Calculated properties

1. TiCaN₂O₈ (space group #147): hybrid DFT (HSE06) calculated band gap 3.66 eV
2. cadmium tin beryllium telluride (CdSnBe₂Te₄) (space group #5): hybrid DFT (HSE06) calculated band gap 0.82 eV
3. silver bismuth telluride (AgBiTe₂) (space group #166), initial space group P3̄m1: MS2 atomic volume 28.1 Å3/atom; vs experiment: AgBiTe2 (P-3m1): volume 29.89 Å³/atom (diffraction)
4. calcium copper oxide (CaCu₂O₃) (space group #59): DFT (r2SCAN) average DOS within approximately ±0.4 eV of the Fermi level 0.281 states/eV per atom
5. α-PbO2-type SnO₂ (space group #60), -3% (100) biaxial strain: HSE06+BSE reflectivity R(λ = 589 nm) 12.26 %, n(589 nm) 2.078; vs experiment: unstrained SnO2 (P42/mnm): refractive index 2 (at 589 nm)
6. Cd2HgC3N6 (space group C2/m): DFT (PBEsol) atomic volume 13.4 Å3/atom
7. TiAu4 (space group I4/m), -2% biaxial strain in the (001) plane: optPBE-vdW strain energy per atom 4.164 meV per atom, mean in-plane normal stress in the tension-positive convention -1.866 GPa
8. TaMo2Se2Te4 (space group P3m1): hybrid DFT (HSE06) (remark: doubtful: it includes the strain energy of another functional's geometry) formation enthalpy -0.53 eV per atom